Calculated properties

Within GGA-PBE, ZrTi2PtSi4 (Pm) (+1.5% uniaxial strain along [010]) is found to have a first-shell Zr bond distance (max.) of 2.717 Å and a strain averaged over the two transverse directions of -0.630 %.

Within r2SCAN+D3(BJ), orthorhombic In3P2As (Imm2, no. 44) is found to have an atomic volume of 26 Å³/atom.

hexagonal HfNbC2 (P-6m2, no. 187) (constrained to the TiNbC2 lattice) was studied in GGA-PBE, where its frequency of the lowest Γ-point optical mode (negative values denote imaginary frequencies) equals 116.2 cm⁻¹.

Within GGA-PBEsol, rhombohedral LaAlH6 (R-3m, no. 166) (biaxially strained by -0.5% in the (0001) plane) is found to have a cell parameter a of 6.403 Å, a unit-cell edge length c of 6.252 Å, a crystal density of 3.859 g/cm3, a ⟨d_NN⟩ of 1.812 Å, a minimum distance from La to its nearest neighbors of 2.376 Å and a first-shell La bond distance (max.) of 2.403 Å. As measured, unstrained LaAlH6 (R-3m) has a = 6.527, c = 6.321 Å (powder, diffraction refinement).